Simulation summary

GGA-PBEsol predicts that orthorhombic CoBaSO (#63) (alternating spin-up and spin-down (100) planes) has a calculated energy band gap of 0.00 eV. When CoBaSO (Cmcm) is measured, the band gap is 1.3 eV (single crystal, 295 K, optical conductivity from reflectance). GGA-PBE gives tetragonal IrTiSr2S6 (#87) a crystal density of 4.828 g/cm^3, an average distance from each atom to its closest neighbor of 2.513 Å, a unit cell dimension a of 6.291 Å, a lattice parameter c of 10.56 Å and a mean bond length between the Ir site and its 6 nearest neighbours of 2.409 Å. LDA gives trigonal Al5InN6 (#156) ((0001) in-plane biaxial strain of -2.4%, no out-of-plane cell relaxation) an average distance from each atom to its closest neighbor of 1.873 Å, a shortest Al nearest-neighbour distance of 1.841 Å and a maximum first-shell Al–neighbour separation r_max of 1.874 Å. GGA-PBEsol gives CsCl-type InRh (Pm-3m) a ΔEf of -0.43 eV per atom. GFN1-xTB (tight binding) gives cubic Ag3NaI4 (#215) (remark: without LO-TO splitting) a highest Γ-point phonon frequency of 199 1/cm. PET-MAD-S 1.6 (machine-learned potential) predicts that orthorhombic Ga2AsCl (#31) (biaxial ε∥ = -1%, (001) plane) has a volume of 26.4 Å³/atom. GGA-PBEsol predicts that trigonal Al3Ga3P5As (#156) has a me* of 0.31 mₑ. EAM (force field) predicts that Fe4Co3Ni (I4/mmm) (remark: without LO-TO splitting) has a highest Γ-point phonon frequency of 298 1/cm. GGA-PBE gives YPdCd (F-43m) a compression modulus of 69 GPa. GGA-PBEsol gives tetragonal ordered BaZr0.5Ti0.5O3 (#123) a volume of 13.6 Å³/atom. EAM (force field) predicts that Fe (Fm-3m) has a G_VRH of 28.67 GPa, a Young's modulus (Voigt–Reuss–Hill average) of 78.59 GPa, a stiffness matrix element C11 of 105.5 GPa, a stiffness matrix element C12 of 98.76 GPa, a stiffness matrix element C44 of 80.00 GPa and a ν (Hill average) of 0.370. When Fe (Im-3m) is measured, the Poisson's ratio is 0.3 (polycrystalline average). When Fe (α, Im-3m) is measured, the shear modulus is 82 GPa (293 K) and the Young's modulus is 210 GPa (293 K). rigid-ion Morse (force field) predicts that rhombohedral ordered Mg0.5Zn0.5O (#166) (ordered R-3m structure with 25% unlike-atom pairs) has a volume of 9.3 Å³/atom. PET-OMat-S (machine-learned potential) gives marcasite-type OsSb2 (+1% [100] uniaxial strain) (remark: without LO-TO splitting) a highest Γ-point phonon frequency of 223 1/cm. GGA-PBE predicts that NbCrN (P4/nmm) has a unit cell dimension a of 3.024 Å, a lattice parameter c of 7.368 Å, a crystal density of 7.831 g/cm^3, an average distance from each atom to its closest neighbor of 2.069 Å, a shortest N nearest-neighbour distance of 2.026 Å and a maximum first-shell N–neighbour separation r_max of 2.320 Å. In the lab, NbCrN (P4/nmm) shows a = 3.037, c = 7.391 Å (Z-phase). r²SCAN+rVV10 predicts that trigonal AlB3N2P2 (#156) has a unit cell dimension a of 2.580 Å, a lattice parameter c of 16.01 Å, a crystal density of 2.688 g/cm^3 and an average distance from each atom to its closest neighbor of 1.837 Å. SCAN predicts that monoclinic Sn3Si4C5Ge2 (#8) (under 3 GPa pressure) has a density of states N(E) averaged over approximately EF ± 0.4 eV of 0.152 states/eV per atom. PET-OMAD-S+D3(BJ) (machine-learned potential) gives monoclinic TaAs2 (#12) ((010) in-plane biaxial strain of +1.6%, no out-of-plane cell relaxation) (remark: without LO-TO splitting) a highest Γ-point phonon frequency of 262 1/cm. In the lab, unstrained TaAs2 (monoclinic, C2/m) shows a highest zone-centre phonon of 286.3 cm⁻¹ (single crystal, 10 K, polarized Raman scattering). vdW-DF-cx gives Ge-II a volume of 19.3 Å³/atom. In the lab, Ge (Fd-3m) shows a volume of 22.64 Å³/atom (298 K, diffraction). MACE-MPA-0 (machine-learned potential) gives CdMn2SiO6 (P-3m1) (remark: not the ground state) a volume of 11.3 Å³/atom. PBE+D3(BJ) gives trigonal ReMoS3Te (#156) (biaxial ε∥ = -0.5%, (0001) plane) a lattice strain perpendicular to the (0001) planes of 0.285 %. HSE predicts that monoclinic NbHf2TiO8 (#3) has a net magnetic moment μ of 0.08 μB/atom. GGA-PBE predicts that hexagonal Sn2AgAu (#187) has a density of states N(E) averaged over approximately EF ± 0.2 eV of 0.388 states/eV per atom. MACE-MPA-0 (machine-learned potential) gives orthorhombic ordered In0.5Ga0.5Te (#23) (under 2 GPa pressure) a volume of 29.0 Å³/atom. GFN1-xTB (tight binding) predicts that InGa3AlN5 (R3m) (remark: without LO-TO splitting) has a highest Γ-point phonon frequency of 545 1/cm.